Q: What does GGA-PBEsol give for tetragonal barium titanate (space group P4mm) (biaxially strained by +0.75% in the (100) plane)?
A: The calculated band gap is 1.8 eV.
When unstrained BaTiO3 (tetragonal, P4mm) is measured, the band gap is 3.2 eV.

Task: estimate the PET-OMAD-S (machine-learned potential) result for monoclinic MoN$_{5}$Nb$_{2}$Ti$_{2}$ (space group Cm) (biaxially strained by +3.6% in the (001) plane).
Answer: volume 10 Å³/atom

Q: What does r2SCAN+D3(BJ) give for hexagonal zirconium trichloride (ZrCl$_{3}$) (space group P6$_{3}$/mcm) (biaxially strained by -0.8% in the (0001) plane)?
A: The calculated band gap is 0.0 eV.

Q: What does GGA-PBEsol give for Ti3P-type Nb$_{3}$Si (space group P4$_{2}$/n)?
A: The volume is 17 Å³/atom.
In the lab, it shows a volume of 16.95 Å³/atom (diffraction).